DFT results

Calculations on TiCr₂NbO₈ [Cmmm] (constrained to the TiRu₂NbO₈ lattice) with HSEsol yield a calculated band-gap energy of 0.00 eV. Calculations on AlMn [Pm3̄m] with PBEsol (remark: doubtful: the cell is unstable against strain in DFT) yield a C11 of 149.1 GPa, a C12 of 174.2 GPa and a C44 of 109.2 GPa. Calculations on NiCuSn₂ [P3̄m1] (constrained to the AuCuSn₂ lattice) with PBE yield an electronic DOS in a window of about ±0.4 eV centered on the Fermi energy of 0.505 states/eV per atom. Calculations on IrCo₃GeSi₃ [R3] with PBE yield an E_form of -0.46 eV per atom. With PBE, we obtain for KBiHf2Se6 [P4/mmm] (remark: doubtful) an electronic DOS in a window of about ±0.2 eV centered on the Fermi energy of 0.114 states/eV per atom. Calculations on hcp wolfram with PBE yield a ρ of 18.45 g/cm3, a mean nearest-neighbor separation of 2.778 Å, an a-axis length of 2.778 Å, a cell length c of 4.950 Å and a W-site bond length averaged over the 12 nearest neighbours of 2.864 Å. As measured, W (bcc, Im-3m) has a density of 19.35 g/cm³ (298 K, uncertain). Calculations on Ba₄P₂FCl [C2/m] with PET-MAD-S 1.6 (machine-learned potential) yield an atomic volume of 32.9 Å3/atom. With PBE, we obtain for AlB₂ (aluminium diboride) [P6/mmm] (ε_biax = -3% in the (0001) plane) an electronic DOS in a window of about ±0.2 eV centered on the Fermi energy of 0.126 states/eV per atom, a strain energy of 32.27 meV atom⁻¹ and an average in-plane stress (σxx + σyy)/2 (tensile > 0) of -20.88 GPa. Calculations on hexagonal-diamond germanium [P6₃/mmc] (+3.6% biaxial strain in (0001), no Poisson relaxation) with LDA yield a strain energy of 30.21 meV atom⁻¹ and an average in-plane stress (σxx + σyy)/2 (tensile > 0) of 5.653 GPa. With GLLB-SC, we obtain for CuGaPCl [I2₁2₁2₁] (ε_biax = -1.5% in the (001) plane) a hole effective mass (harmonic mean over directions) of 0.612 m_e. With PBE, we obtain for GeSiS4 [I-4] an E_form of -0.48 eV per atom. Calculations on LuCrB₃C [Pbam] with PBE yield an atomic volume of 9.0 Å3/atom. With rigid-ion Morse (force field), we obtain for ordered Mg₀.₅Zn₀.₅GeO₃ [R3] an arithmetic mean of the Voigt and Reuss shear moduli of 89.68 GPa, an E_VRH of 232.4 GPa, a C11 of 383.4 GPa, a C12 of 147.9 GPa, a C13 of 88.78 GPa and a C33 of 309.0 GPa. Calculations on HfNiGe₅ [P4/mmm] with PBE yield an atomic volume of 17.7 Å3/atom. Calculations on Ta3SbO10 [Pm] with MACE-MPA-0 (machine-learned potential) yield an E_form of -2.54 eV per atom. Calculations on TiPdAgSi [F-43m] with PBE (remark: doubtful: it includes the strain energy of another functional's geometry) yield an E_form of -0.25 eV per atom. Calculations on Zn3As2 [Pn-3m] with PBEsol yield an atomic volume of 20.0 Å3/atom. Experiment gives it a volume of 19.61 Å³/atom (diffraction). With HSE06@PBE, we obtain for WMoO6 [Pmm2] (+2.25% shear strain between [010] and [100]) a calculated band-gap energy of 1.83 eV. With PBE, we obtain for ordered GaAs₀.₂₅P₀.₇₅ [P4̄3m] (+2.4% strain along the [110] axis, no transverse cell relaxation) a hole effective mass (harmonic mean over directions) of 0.148 m_e, a strain energy of 5.040 meV atom⁻¹ and a uniaxial stress (tension positive) of 3.242 GPa. With r²SCAN, we obtain for cubic lead hafnium oxide (starting from the Pm-3m structure) an atomic volume of 13.9 Å3/atom. In the lab, PbHfO3 (Pbam) shows a volume of 13.97 Å³/atom (diffraction). With r2SCAN+D3(BJ), we obtain for ordered MoS₀.₅SeTe₀.₅ [P2₁/m] (ε_biax = +2.4% in the (001) plane) a longest Te bond length in the first coordination shell of 2.735 Å and a lattice strain Δd/d0 of the (001) planes of -1.679 %. With GFN1-xTB (tight binding), we obtain for ordered W₀.₂₅Mo₀.₇₅Se₂ [Pmm2] (ε_biax = +0.75% in the (010) plane) (remark: doubtful: it relaxed to a cell whose proportions differ from the given one's by over 8%) a calculated band-gap energy of 1.00 eV. With PBE, we obtain for SrPbRu₂O₆ [I4̄2m] an a-axis length of 5.571 Å, a cell length c of 8.072 Å, a ρ of 7.860 g/cm3, a mean nearest-neighbor separation of 2.121 Å, a minimum distance from Sr to its nearest neighbors of 2.576 Å and a longest Sr bond length in the first coordination shell of 2.786 Å. With r²SCAN, we obtain for BiSbTe₃ [Cm] (remark: doubtful: it includes the strain energy of another functional's geometry) an E_form of -0.11 eV per atom.